Calculated properties

Mo5Sc [P4/mmm, No. 123] was studied in HSE03, where its calculated energy gap equals 0.00 eV.
MoTi4 [I4/m, No. 87] was studied in DFT-HSE06, where its calculated energy gap equals 0.00 eV.
Within DFT-HSE06, ordered Ga0.2Al0.8As [R3m, No. 160] is found to have a calculated energy gap of 2.03 eV.
Within DFT-PBEsol, Zn2CaSi [R-3m, No. 166] is found to have a calculated energy gap of 0.00 eV.
Within r²SCAN0, ordered Hg0.5Mg0.5Se [Pmc2_1, No. 26] ((001) plane strained biaxially by +3.6%, remaining dimensions unchanged) is found to have a calculated energy gap of 2.25 eV.
Within B1WC, ordered Cs0.5K1.5S [P-4m2, No. 115] is found to have a calculated energy gap of 3.00 eV.
Cs5K3S2Se2 [Cm] was studied in AM05, where its calculated energy gap equals 2.03 eV.
Within HSE12, PbSn2Ir3 [R32, No. 155] is found to have a calculated energy gap of 0.00 eV.
Within DFT-HSE06, RuLa [Pm-3m, No. 221] (in the unit cell of YRu) is found to have a calculated energy gap of 0.00 eV.
ordered ZnS0.4Se0.6 [I-4m2, No. 119] was studied in DFT-HSE06, where its calculated energy gap equals 2.72 eV. In the lab, ZnS0.4Se0.6 (alloy, F-43m) shows a band gap of 2.83 eV (film, optical transmittance).
Within PBE0-1/3, Ba4Zn2Sb3P [Cm] is found to have a calculated energy gap of 1.95 eV.
Within DFT-HSE06, AgCuGa2Te3S [Cm] is found to have a calculated energy gap of 0.61 eV.
Sn2TiSe6 [C2/m, No. 12] was studied in HSE06+D3(BJ), where its calculated energy gap equals 0.48 eV.
SnWS2Se2 [Cm] was studied in DFT-HSE06, where its calculated energy gap equals 0.00 eV.
Within HISS, ordered In0.75Ga0.25Sb0.25P0.25As0.5 [Cm, No. 8] is found to have a calculated energy gap of 0.35 eV.
IrLiS2 [P3m1, No. 156] was studied in rSCAN, where its calculated energy gap equals 1.48 eV.